Calculated properties

Task: estimate the DFT-r2SCAN result for Al1 As1 H1 Na1 (P63mc).
Answer: lowest q = 0 optical phonon frequency ν_opt (minus sign if imaginary) 60.06 cm⁻¹

Task: estimate the rVV10 result for BaGaAlSe4 (P4/nbm) (-1.5% biaxial strain in the (001) plane).
Answer: lowest q = 0 optical phonon frequency ν_opt (minus sign if imaginary) 28.55 cm⁻¹

Task: estimate the PET-MAD-S 1.6 (machine-learned potential) result for dimolybdenum trioxide (Mo2O3) (R-3c) (+0.5% axial strain in the [11-20] direction).
Answer: lowest q = 0 optical phonon frequency ν_opt (minus sign if imaginary) 197.7 cm⁻¹

Q: What does r2SCAN+D3(BJ) give for Ba1 Hf1 La1 O6 Sc1 (R3)?
A: The electron effective mass m* is 0.77 m₀.

Task: estimate the PET-MAD-S 1.6 (machine-learned potential) result for ordered NaMgP0.5As0.5 (P4mm).
Answer: average volume per atom 22.0 Å³/atom

Task: estimate the r2SCAN+rVV10+SOC result for F6 Mg1 Pb1 (Fm-3m).
Answer: computed lowest direct band-gap energy E_dir 3.856 eV

Task: estimate the PET-MAD-S 1.6 (machine-learned potential) result for Al1 Na1 S2 (R3m).
Answer: E_f -1.39 eV/atom

Q: What does DFT-PBEsol give for Al2 In1 N1 Sb2 (Imm2)?
A: The average volume per atom is 23.1 Å³/atom.

Task: estimate the DFT-PBEsol result for Ag2 Cu1 S4 Si1 (I-4).
Answer: average volume per atom 19.5 Å³/atom

Task: estimate the mBEEF result for Ba3 Ge1 O5 (P-43m).
Answer: average volume per atom 19.4 Å³/atom

Task: estimate the DFT (LDA) result for tellurium(IV) oxide (TeO2) (Pmc21).
Answer: computed lowest direct band-gap energy E_dir 3.388 eV
In the lab, TeO2 (alpha-TeO2 (paratellurite), P41212) shows a smallest direct gap of 3.79 eV (powder, diffuse reflectance spectroscopy).

Q: What does DFT-PBEsol give for TiIrRhCu (F-43m)?
A: The single-crystal elastic constant C44 is 127.1 GPa and the polycrystalline Poisson's ratio ν (Hill average) is 0.378.